Task: estimate the PBEsol result for WCrS6 in P4/mmm (remark: doubtful: the run may have ended in a false, metastable or unconverged electronic or spin state).
Answer: magnetic moment 0.0 Bohr magnetons per atom

Q: What does LDA+U give for Pb3SnTi2O9 in Pmm2?
A: The calculated bandgap energy is 2.0 eV.

Task: estimate the PBE+D3(BJ) result for SbVSe4 in P-6m2.
Answer: degree of spin polarisation around EF -21.94 % and max. atomic spin moment ms 0.933 Bohr magnetons

Q: What does PBE give for LaIr3Si2 in P6/mmm (biaxial ε∥ = -3%, (0001) plane)?
A: The E_strained − E_unstrained is 35.62 meV/atom and the avg. in-plane stress (+ = tension) is -11.62 GPa.

Q: What does PBE give for W3Al in Immm (+3.6% uniaxial strain along [001])?
A: The cell volume per atom is 16 Å^3/atom.

Task: estimate the PBEsol result for YB6 in Pm-3m.
Answer: electronic density of states at the Fermi level N(EF) 0.118 states/eV per atom, Voigt–Reuss–Hill shear modulus 79.39 GPa, isotropic Young's modulus in the Voigt–Reuss–Hill (VRH) scheme 207.2 GPa, elastic stiffness coefficient c11 470.5 GPa, elastic stiffness coefficient c12 30.44 GPa and elastic stiffness coefficient c44 33.49 GPa
As measured, YB6 (Pm-3m) has a Young's modulus of 383 GPa.

Q: What does PBE0@PBE give for perovskite CdSnO3?
A: The calculated bandgap energy is 3.2 eV.
In the lab, it shows an optical gap of 3.0 eV (at an unstated temperature).

Q: What does vdW-DF2 give for Ru3Ir in Pmm2?
A: The enthalpy of formation is 0.0 eV atom⁻¹.

Q: What does revPBE give for NiV2S4 in C2/m?
A: The enthalpy of formation is -0.8 eV atom⁻¹.

Q: What does LDA give for 21R-SiC (+1.5% biaxial (11-20) strain at constant perpendicular cell length)?
A: The harmonic average of the effective mass of holes over crystal directions is 0.669 m₀ and the avg. in-plane stress (+ = tension) is 8.421 GPa.
As measured, unstrained SiC (6H, P63mc) has a hole mass of 1 m_e.

Q: What does PBEsol give for ZnN4H8Br2 in C2/m (biaxial ε∥ = +2%, (001) plane)?
A: The calculated bandgap energy is 4.2 eV.

Task: estimate the PBE result for LuCu6Al6 in Immm (+1.6% biaxial (001) strain at constant perpendicular cell length).
Answer: electronic density of states near the Fermi level (within about 0.4 eV) 0.283 states/eV per atom, E_strained − E_unstrained 5.822 meV/atom and avg. in-plane stress (+ = tension) 4.010 GPa

Task: estimate the PBE result for Sn2Si3C2Ge3 in R3m (biaxial ε∥ = +2.4%, (0001) plane).
Answer: electronic density of states near the Fermi level (within about 0.2 eV) 0.058 states/eV per atom, E_strained − E_unstrained 11.09 meV/atom and avg. in-plane stress (+ = tension) 3.697 GPa

Task: estimate the PET-OMat-S (machine-learned potential) result for MnCo7 in P4/mmm.
Answer: Voigt–Reuss–Hill shear modulus 81.35 GPa, isotropic Young's modulus in the Voigt–Reuss–Hill (VRH) scheme 198.6 GPa, elastic stiffness coefficient c11 179.9 GPa, elastic stiffness coefficient c12 98.42 GPa, elastic stiffness coefficient c13 84.58 GPa and elastic stiffness coefficient c33 172.6 GPa

Q: What does GFN1-xTB (tight binding) give for ZrS2 in Fm-3m?
A: The electronic density of states near the Fermi level (within about 0.2 eV) is 0.619 states/eV per atom and the mean Fermi velocity ⟨vF⟩ is 1.246 10⁵ m/s.

Task: estimate the LDA result for PtMn in P4/mmm (+4.5% shear strain between [100] and [001]).
Answer: calculated bandgap energy 0.0 eV
When unstrained PtMn (P4/mmm) is measured, the band gap is 0 eV (metallic, no gap).

Q: What does LDA give for LiAuTaI6 in R3?
A: The electronic density of states near the Fermi level (within about 0.2 eV) is 0.642 states/eV per atom.

Q: What does LDA give for Al3PAs2 in I-4m2 (remark: doubtful)?
A: The electron band mass is 0.33 m₀.

Q: What does PBEsol give for TiSiO4 in C2?
A: The average Ti-site bond length (4 nearest neighbors) is 1.801 Å.

Q: What does PBE give for CaSrHf2O6 in Pmm2?
A: The enthalpy of formation is -3.3 eV atom⁻¹.

Q: What does PBEsol give for Ge2InSb3Se8 in C222?
A: The enthalpy of formation is -0.2 eV atom⁻¹.

Q: What does PBE give for NbMg in Pm-3m?
A: The cell volume per atom is 19 Å^3/atom.

Q: What does PBE give for HfWC2 in R-3m?
A: The enthalpy of formation is -0.5 eV atom⁻¹.

Q: What does HSE06 give for Y2Sc5GaN8 in C222?
A: The calculated minimum direct band gap is 1.372 eV.

Q: What does HSE06@PBE give for B6N5P in Cm?
A: The calculated bandgap energy is 2.3 eV.

Task: estimate the PBE result for WMoC2 in Pmm2 (under uniaxial strain of +1.6% in the [010] direction, other dimensions fixed).
Answer: electronic density of states near the Fermi level (within about 0.2 eV) 0.192 states/eV per atom and mean Fermi velocity ⟨vF⟩ 4.792 10⁵ m/s

Q: What does PET-OMat-S (machine-learned potential) give for Pr2RuFeSi2 in P-4m2?
A: The cell volume per atom is 20 Å^3/atom.

Task: estimate the MACE-MPA-0+D3(BJ) (machine-learned potential) result for Ga4Al2P5As in Pmm2 (at a pressure of 3 GPa).
Answer: cell volume per atom 20 Å^3/atom

Task: estimate the PBE+D3(BJ) result for Hf2Se3Te in P3m1 (lattice fixed to that of Pt2Se3Te).
Answer: mean nearest-neighbor separation 2.610 Å and average Hf-site bond length (6 nearest neighbors) 2.629 Å

Task: estimate the GFN1-xTB (tight binding) result for GeSi2 in I-4m2 (+2% [001] uniaxial strain).
Answer: harmonic average of the effective mass of holes over crystal directions 0.241 m₀, E_strained − E_unstrained 2.331 meV/atom and uniaxial tensile stress (negative in compression) 1.665 GPa

Task: estimate the PBE result for GeSnSTe in P4/mmm (at a pressure of 4 GPa).
Answer: calculated bandgap energy 0.0 eV

Task: estimate the r2SCAN result for Zn2Sn2GeO8 in C2/m.
Answer: electron band mass 0.24 m₀